GaIn$_{2}$P$_{3}$ (Imm2, orthorhombic)
functional: PBE
remark: without LO-TO splitting
highest optical phonon frequency at Γ: 346 1/cm

Ni$_{3}$SO$_{6}$ (R3, rhombohedral), on the lattice of Ni3SeO6
functional: r2SCAN
remark: without LO-TO splitting
highest optical phonon frequency at Γ: 681 1/cm

CdMgPCl (Pmm2, orthorhombic)
functional: PBE
remark: doubtful
harmonic mean of the directional hole effective masses: 0.638 m_0

zincblende CdTe, +1.2% biaxial strain in the (001) plane
functional: WC
E$_{strain}$: 1.174 meV per atom
half-trace of the in-plane stress tensor (compression negative): 0.472 GPa

Cu$_{4}$Ru (R-3m, rhombohedral), on the lattice of NiCu4
functional: AM05
electronic DOS in a window of about ±0.2 eV centered on the Fermi energy: 0.631 states/eV per atom

PdFe (P6$_{3}$/mmc, hexagonal), -2% biaxial strain in the (0001) plane
functional: PBE
net magnetization: 1.61 μB per atom
lab value: unstrained Fe0.5Pd0.5 (alloy, Fm-3m): saturation moment per atom = 1.604 μB

ordered Ge$_{0.125}$Si$_{0.875}$ (Amm2, orthorhombic), at 4.5 GPa
functional: Tersoff (force field)
softest optical mode frequency at q = 0 (negative if unstable): 135.3 1/cm

SnZr$_{3}$Ba$_{4}$O$_{12}$ (Im-3m, cubic)
functional: HSE06@PBE
computed min. direct gap: 5.764 eV